Simulation summary

compound & space group & system & measured & method & remark & result \\
\hline
Ti4PtZn & P4/mmm & - & - & HSE06 & - & DOS within ~0.2 eV of E_F 0.456 states/eV per atom \\
hexagonal LiO & P63/mmc & - & - & LDA & - & average ε_∞ 3.188; n_∞ (orientational average) 1.785; extraordinary minus ordinary refractive index 0.328 \\
ZrMoNi2Ge4 & P4mm & - & - & r²SCAN+rVV10 & - & DOS within ~0.2 eV of E_F 0.480 states/eV per atom; near-E_F spin polarization -35.23 %; highest spin magnetic moment among all atomic sites 0.385 μB \\
Al5P3Sb2 & R3m, #160 & ε_biax = -1.5% in the (10-10) plane & - & PET-OMat-S (machine-learned potential) & without LO-TO splitting & highest-frequency Γ mode without LO–TO splitting 438 cm⁻¹ \\
PtAu2Zn & I-4m2 & - & - & MACE-MPA-0 (machine-learned potential) & - & formation energy -0.19 eV/atom \\
In4Se3S3 & Cm, #8 & - & - & r²SCAN+D3(BJ) & doubtful & m_e* 0.44 m_e \\
CsIrS2 & P-3m1, #164 & - & - & LDA & - & bulk modulus K 90 GPa \\
magnesium oxide & Fm-3m, #225 & - & volume 9.33 Å³/atom (diffraction) & optB88-vdW & - & mean atomic volume 9.7 Å³ per atom \\
LaY2Tl3S3TeSe2 & Cm, #8 & - & - & PBEsol & - & mean atomic volume 28.4 Å³ per atom \\
RuCuAl & Cmcm & - & - & MACE-MPA-0 (machine-learned potential) & - & formation energy -0.22 eV/atom \\
NbAgCo4 & F-43m, #216 & - & - & BEEF-vdW & doubtful & magnetization M 0.70 Bohr magnetons per atom \\
GaAlP2 & P-4m2, #115 & ε_biax = -2.4% in the (110) plane & - & PET-OMat-S (machine-learned potential) & - & mean κ_lat (T = 300 K) 40.13 W m-1 K-1; κ_L perpendicular to c at 300 K 45.39 W m-1 K-1; c-axis κ_lat at 300 K 29.61 W m-1 K-1; average κ_L at 300 K (isotopically pure) 41.21 W m-1 K-1 \\